When Pt substituting for Ni in Pd3Ni in I4/mmm (1 in 8) is calculated with r²SCAN (remark: doubtful: the cells may be in different spin or electronic states, so their differences needn't come from the stated change), the density of states within about 0.4 eV of the Fermi level is 1.131 states/eV per atom, the spin polarisation near the Fermi level is -47.86 %, the net spin moment of the cell is 14.42 μB and the largest spin moment on one atom is 1.191 μB.
When a neutral Sc monovacancy (3-fold site) in Sc₄P₃Te in P6₃/mmc (48-site supercell) is calculated with r²SCAN, the density of states within about 0.4 eV of the Fermi level is 0.217 states/eV per atom.
We ran AM05 on a Mg-on-Ti substitution in TiAu₂ in I4/mmm (dopant: Mg, 20%) and found that its density of states within about 0.4 eV of the Fermi level is 0.540 states/eV per atom, its net spin moment of the cell is 0.001 μB and its largest spin moment on one atom is 0.000 μB.
When a neutral H interstitial defect in A15 W₃Si (32-site supercell) is calculated with mBEEF, the density of states within about 0.4 eV of the Fermi level is 0.424 states/eV per atom.
We ran PBEsol on Si substituting for V in VRh3 in Pm-3m (1 in 8) and found that its density of states within about 0.4 eV of the Fermi level is 0.714 states/eV per atom.
When ordered Y₃LiCu₅Sn₁.₅Ge₄.₅ in P2 (far configuration) is calculated with AM05, the density of states within about 0.4 eV of the Fermi level is 0.325 states/eV per atom.
We ran HLE17 on PdAg₃ in P6₃/mmc and found that its density of states within about 0.4 eV of the Fermi level is 0.235 states/eV per atom.
When Sr2CuO2BrI in I4mm is calculated with r²SCAN, the density of states within about 0.4 eV of the Fermi level is 0.144 states/eV per atom.
When PtPd₃Ge₂Si₂ in P4mm is calculated with vdW-DF-C09, the density of states within about 0.4 eV of the Fermi level is 0.276 states/eV per atom.
We ran r²SCAN on FeCoSi in Pnma and found that its density of states within about 0.4 eV of the Fermi level is 0.706 states/eV per atom, its spin polarisation near the Fermi level is -50.10 % and its largest spin moment on one atom is 2.302 μB.
We ran MGGAC on a neutral Mo vacancy (site 3 of 3) in Nb6Mo5Rh in C2/m (24-atom cell) and found that its density of states within about 0.4 eV of the Fermi level is 0.651 states/eV per atom.
When 4Hb-tantalum(IV) selenide in P6₃/mmc is calculated with optB86b-vdW, the density of states within about 0.4 eV of the Fermi level is 0.554 states/eV per atom.
We ran PBEsol on neutral Cu on the Ni site in Co₂NiCuAl₄ in Amm2 (32-site supercell) and found that its density of states within about 0.4 eV of the Fermi level is 0.475 states/eV per atom.
When a neutral Pt monovacancy (5-fold site) in Ba₂Pt₃AuGa₄ in P-4m2 (30-site supercell) is calculated with r²SCAN+SOC, the density of states within about 0.4 eV of the Fermi level is 0.501 states/eV per atom.
When IrPd₂Ge₄ in P-1 is calculated with PBEsol, the density of states within about 0.4 eV of the Fermi level is 0.335 states/eV per atom.
We ran HSE06 on Rb₂Mo₃As₃ in P-6m2 and found that its density of states within about 0.4 eV of the Fermi level is 0.316 states/eV per atom.
When MoAlN2 in P3m1 is calculated with LDA, the density of states within about 0.4 eV of the Fermi level is 0.601 states/eV per atom.
We ran HISS on a neutral Zr monovacancy in Mg₃ZrIr₄ in P4/mmm (32-site supercell) and found that its density of states within about 0.4 eV of the Fermi level is 0.311 states/eV per atom.
When a neutral B interstitial in CuAu2Te4 in C2/m (28-atom cell) is calculated with r²SCAN, the density of states within about 0.4 eV of the Fermi level is 0.446 states/eV per atom.
When a neutral Ga monovacancy (site 1 of 2) in SrPd₂Ga in R-3m (48-site supercell) is calculated with r²SCAN+D3(BJ)-ATM, the density of states within about 0.4 eV of the Fermi level is 0.385 states/eV per atom.
We ran PBEsol on a neutral Pd monovacancy (site 1 of 2) in Pd₃Au₁₂In in P4/mmm (32-site supercell) and found that its density of states within about 0.4 eV of the Fermi level is 0.317 states/eV per atom.
When Hf₃W₃C₄Si₂ in P3m1 is calculated with MS2, the density of states within about 0.4 eV of the Fermi level is 0.419 states/eV per atom.
We ran LDA on a neutral Y-on-Mg antisite in MgYCu4 in F-43m (24-atom cell) and found that its density of states within about 0.4 eV of the Fermi level is 0.542 states/eV per atom.
When a neutral Mo monovacancy in MoNi₉Ga₂ in P4/mmm (48-site supercell) is calculated with r²SCAN, the density of states within about 0.4 eV of the Fermi level is 0.689 states/eV per atom, the spin polarisation near the Fermi level is -28.49 %, the net spin moment of the cell is 4.855 μB and the largest spin moment on one atom is 0.268 μB.
When neutral Hf on the vanadium site in HfTaV₂Ge₂ in P4mm (24-site supercell) is calculated with PBEsol, the density of states within about 0.4 eV of the Fermi level is 0.479 states/eV per atom.
We ran HSE06 on neutral Ir on the Mo site (site 2 of 3) in V₆Mo₅Ir in Immm (24-site supercell) and found that its density of states within about 0.4 eV of the Fermi level is 0.382 states/eV per atom.
We ran r²SCAN on an In-on-Co substitution in Co₂ZrSi₂ in I4/mmm (site fraction 1/10) and found that its density of states within about 0.4 eV of the Fermi level is 0.553 states/eV per atom.
When a Fe-on-Cr substitution in CrTi₂MoN₄ in P3m1 (site fraction 1/4) is calculated with r²SCAN, the density of states within about 0.4 eV of the Fermi level is 0.415 states/eV per atom, the spin polarisation near the Fermi level is 4.48 %, the net spin moment of the cell is 8.144 μB and the largest spin moment on one atom is 3.217 μB.
We ran HSE12s on a neutral Cu monovacancy (site 1 of 2) in CaMg₆Cu₆ in C2/m (26-site supercell) and found that its density of states within about 0.4 eV of the Fermi level is 0.341 states/eV per atom.
When ordered WTe₂.₅Se₀.₅ in P1 is calculated with r²SCAN+rVV10, the density of states within about 0.4 eV of the Fermi level is 0.381 states/eV per atom and the energy of mixing from WTe3 and WSe3 in the Cmcm structure is 17.52 meV/atom.
When RbMnAs in P4/nmm is calculated with OFR2 (remark: doubtful: this method may have relaxed the cell to another structure than the given one), the density of states within about 0.4 eV of the Fermi level is 0.386 states/eV per atom and the largest spin moment on one atom is 3.510 μB. Measurements on it find an ordered moment of 4.05 μB (powder, for Mn, 10.6 K, neutron diffraction).
When ordered Hf₁.₅Zr₀.₅Co in Pmc2₁ is calculated with optB88-vdW, the density of states within about 0.4 eV of the Fermi level is 0.775 states/eV per atom.